DFT results

formula & symmetry & case & expt. & method & result \\
\hline
ordered W0.75Mo0.25S2 & P-6m2, hexagonal & neutral Mo_W defect (site 1 of 2), 48-atom host supercell & W0.75Mo0.25S2 (alloy, P63/mmc): optical gap 1.9 eV (1 layer, reflectance contrast at room temperature) & PBE0@PBE & calculated largest energy gap near the Fermi level 2.016 eV; calculated occupied-unoccupied gap 2.016 eV \\
Ge6S2Se4Sn3Te3 & Cm, monoclinic & - & - & PET-OMAD-S (machine-learned potential) & volume per atom 24.3 A^3/atom \\
GeSiW (1 0 0) surface & Cmcm, orthorhombic & 9.3 Å thick film & - & MACE-MPA-0 (machine-learned potential) & γ_surf 1.58 J m-2 \\
BiCuSeTe (0 1 0) surface & Pmc21, orthorhombic & 4.4 Å thick film & - & PET-OMAD-S (machine-learned potential) & γ_surf 0.21 J m-2 \\
ordered Hf0.25Zr0.25Ti0.5GeSi & C222, orthorhombic & - & - & DFT (r2SCAN) & N(E) within ~0.4 eV of EF 0.331 states/eV per atom; mixing energy relative to ZrTiGe2Si2 and HfTiGe2Si2 in the F222 structure 0.091 meV per atom \\
vacancy-ordered double perovskite Cs2SnCl6 & Fm-3m & (110) surface, 3.7 Å film & - & DFT (PBEsol) & average nearest-neighbour interatomic distance 2.668 Å; film thickness t from the outermost nuclear positions 3.451 Å; shortest nearest-neighbor distance 2.453 Å \\
silicon dioxide & - & (100) slab, thickness of about 8 Å, with substitution of the outermost O by Se & - & DFT (PBEsol) & calculated Eg (direct) 3.584 eV \\
ordered LiTa0.5Nb0.5O3 & R-3, rhombohedral & - & - & vdW-DF-C09 & directionally averaged hole effective mass (harmonic mean) 1.686 m_0 \\
CdHgZn2Se4 & Pm & - & - & DFT (LDA) & mixing energy relative to CdZnSe2 and HgZnSe2 in the R3m structure -2.021 meV per atom \\
aluminum oxide & R3m, rhombohedral & neutral Vac_Al defect (5-fold site), supercell size: 35 atoms, chemical potential limit: O-rich & - & DFT (PBEsol) & defect formation energy 3.93 eV \\
yttrium tantalate & P21, monoclinic & N_O defect (next to 3 O, 2 Ta and 2 Y), sublattice concentration 1/16 & - & MACE-MPA-0 (machine-learned potential) & substitution energy 4.33 eV \\
Al2GaIn3O12Zn3 & Cm, monoclinic & - & - & DFT (PBE) & calculated density 5.737 g cm⁻³; average nearest-neighbour interatomic distance 1.975 Å; unit-cell edge length a 5.745 Å; cell length b 9.951 Å; c-axis lattice parameter 8.879 Å; angle between the a and c axes of the conventional cell 102.5 degrees \\